Simulation summary

Compound; Space group; Functional; Volume [Å³ per atom]; lab value
rhombohedral LiAg2In2; R-3m; PET-MAD-S 1.6 (machine-learned potential); 19.3; -
Li3Bi; Immm; BLYP; 19.6; -
trigonal Al5GaN6; P31m; PBEsol; 10.6; -
orthorhombic In2AlGaP2As2; Fmm2; PET-OMAD-S+D3(BJ) (machine-learned potential); 23.3; -
monoclinic CoIr2Ni5Si8; Pm; MACE-MPA-0 (machine-learned potential); 12.7; -
rhombohedral Al4Zr2C5; R-3m; PET-MAD-S 1.6 (machine-learned potential); 12.1; Al4Zr2C5 (R3m): volume 11.86 Å³/atom (diffraction)
orthorhombic Ca3Au; Pnma; PBEsol; 31.5; volume 33.03 Å³/atom (diffraction)
orthorhombic Nb2MoSi6; C222; r2SCAN; 14.1; -